Q: What does r²SCAN+rVV10 give for CsHfZrTi4GaSi9Te2 (space group Pm)?
A: The elongation ratio of the Wulff shape is 1.05, the flatness of the Wulff construction is 4.95, the area fraction of the dominant facet family in the Wulff shape is 72 %, the surface energy weighted by Wulff facet area fractions is 0.60 J m-2, the formation energy of a 5 nm nanoparticle is -0.560 eV per atom and the ECS sphericity is 0.61.

Q: What does r²SCAN give for TaNbV25N27 (space group P-6m2)?
A: The volume is 8.7 Å³ per atom.

Task: estimate the r²SCAN+rVV10 result for K2ZrSnTe4 (space group P2/c).
Answer: compression modulus 31 GPa

Task: estimate the r²SCAN result for molybdenum digermanide (MoGe2) (space group P4/nmm).
Answer: net spin moment 0.00 Bohr magnetons per atom

Q: What does r²SCAN give for titanium diantimonide (TiSb2) (space group I4/mcm)?
A: The ΔH_f is -0.41 eV per atom.

Task: estimate the the study of a defect (r²SCAN+rVV10, against HSE06's band edges) result for a Cl_i center in Al2Si4O10(O2) (space group P-1).
Answer: defect formation energy (DFE) with E_F at the center of the band gap, under defect-favoring growth conditions 1.46 eV and formation energy of interstitial Cl at mid-gap, referenced to elemental Cl 0.26 eV

Experiment gives HfO2 (P21/c) a bulk modulus of 195 GPa (X-ray diffraction under pressure).
Q: What does r²SCAN give for monoclinic HfO2 (space group P21/c)?
A: The compression modulus is 207 GPa.

Q: What does r²SCAN give for HoCu4Ag (space group F-43m)?
A: The volume is 14.6 Å³ per atom.

Task: estimate the HSE06 result for ZrTiSn2O6 (space group R3).
Answer: calculated minimum direct band gap 3.26 eV, calculated band-gap energy (incl. SOC) 2.78 eV, density ρ 4.26 g/cm3 and energy relative to competing phases 71 meV/atom

Q: What does r²SCAN give for Ru2B (space group P6_3/mmc)?
A: The density ρ is 10.45 g/cm3, the energy relative to competing phases is 60 meV/atom, the cohesive energy (E_coh) is 6.44 eV per atom and the density of states at the Fermi energy is 0.46 per eV per atom.

Q: What does revTPSS give for MnFeB (space group Fmmm)?
A: The largest site-resolved magnetic moment is 1.87 μ_B, the saturation magnetization is 1.32 T, the magnitude of the spin polarization at the Fermi level is 22 % and the ferromagnetic stabilization energy relative to the lowest competing magnetic order is 11 meV per magnetic atom.

Q: What does r²SCAN give for a Cu2NiSiS4(1 0 2) slab (space group Fmm2)?
A: The surface energy per unit area is 0.68 J m-2.

Task: estimate the r²SCAN result for Mg4Ti6O4N5 (space group Cmmm).
Answer: net spin moment 0.00 Bohr magnetons per atom

Task: estimate the r²SCAN result for Al2CS (space group Pm).
Answer: G 73 GPa and Young's modulus 183 GPa

Q: What does r²SCAN+rVV10 give for Li3NbS4 (space group I-43m)?
A: The net spin moment is 0.00 Bohr magnetons per atom.

Q: What does r²SCAN give for strontium uranate (SrUO4) (space group Pbcm)?
A: The density ρ is 7.22 g/cm3, the energy relative to competing phases is 19 meV/atom and the cohesive energy (E_coh) is 6.54 eV per atom.

Q: What does HSE06 give for PbMg2O4 (space group P4122)?
A: The calculated minimum direct band gap is 2.93 eV and the calculated band-gap energy (incl. SOC) is 2.93 eV.

Task: estimate the HSE06 result for Al4W3N8 (space group P63/mmc).
Answer: calculated minimum direct band gap 0.37 eV and calculated band-gap energy (incl. SOC) 0.00 eV

Task: estimate the r²SCAN+U result for YSbO3 (space group R-3).
Answer: calculated electronic band gap 3.73 eV

When Ni2SiO4 (Pnma) is measured, the density is 4.921 g/cm³ (olivine, from X-ray cell).
Q: What does HSE06 give for Ni2SiO4 (space group Pnma)?
A: The calculated minimum direct band gap is 5.17 eV, the density ρ is 4.90 g/cm3 and the energy relative to competing phases is -11 meV/atom.

Q: What does r²SCAN give for CaThPa2O8 (space group P4/mmm)?
A: The density ρ is 8.92 g/cm3 and the cohesive energy (E_coh) is 7.55 eV per atom.

Task: estimate the HSE06 result for NbBO4 (space group I41/amd).
Answer: calculated minimum direct band gap 4.27 eV and calculated band-gap energy (incl. SOC) 4.24 eV

Task: estimate the r²SCAN result for K31Ga11Te12 (space group P3).
Answer: G 6 GPa and Young's modulus 15 GPa

Q: What does HSE06 give for RbNb3O8 (space group P2_1/m)?
A: The ΔH_f is -2.69 eV per atom.

Q: What does r²SCAN+rVV10 give for VReTe2O12 (space group P2_1)?
A: The ΔH_f is -1.49 eV per atom.

Task: estimate the r²SCAN result for a HP-bismuth(III) oxide(10-10) slab (space group P31c).
Answer: surface energy per unit area 0.40 J m-2

Q: What does DD-RSH-CAM with spin-orbit coupling give for AgMg2InS4 (space group Cm)?
A: The calculated energy by which the lowest direct gap exceeds the band gap with the DD-RSH-CAM functional is 0.01 eV.

Task: estimate the r²SCAN result for Sc7GeN5 (space group P4mm) (no spin).
Answer: density ρ 4.33 g/cm3, cohesive energy (E_coh) 5.94 eV per atom and density of states at the Fermi energy 0.563 per eV per atom

Q: What does r²SCAN+rVV10 give for the (110) surface of K3In2AlTe6 (space group I4/mcm)?
A: The ionization energy is 3.53 eV.

Task: estimate the r²SCAN+rVV10 result for Cu2CdSiS4 (space group Pmn2_1).
Answer: net spin moment 0.00 Bohr magnetons per atom

Task: estimate the r²SCAN+rVV10 result for Na2PdPtIn (space group Imm2).
Answer: volume 21.1 Å³ per atom

Task: estimate the r²SCAN result for a Cd2Zn4(NH2)3F9(1 0 0) slab (space group Pmn2_1).
Answer: surface energy per unit area 0.36 J m-2